First-principles data

Crystal & Symmetry & System & measured & Method & Result \\
\hline
IrCoGa2 & P4/mmm & - & - & MACE-MPA-0 (machine-learned potential) & bulk modulus 206 GPa \\
MgCu2TiTe4 & I-4 & - & - & MACE-MPA-0 (machine-learned potential) & elastic constant C44 13.81 GPa; Poisson's ratio (Hill average) 0.386; longitudinal speed of sound in a polycrystal 3.380 km/s; transverse speed of sound in a polycrystal 1.454 km/s; elastic Debye temperature 158.0 K \\
B11 TiAu & - & under uniaxial strain of +0.8% in the [001] direction & unstrained TiAu (Pm-3m): volume 17.23 Å³/atom (diffraction) & SCAN & volume 16.5 Å³/atom \\
MnPtCu2 & I4/mmm & parallel spins & - & r2SCAN & volume 13.3 Å³/atom \\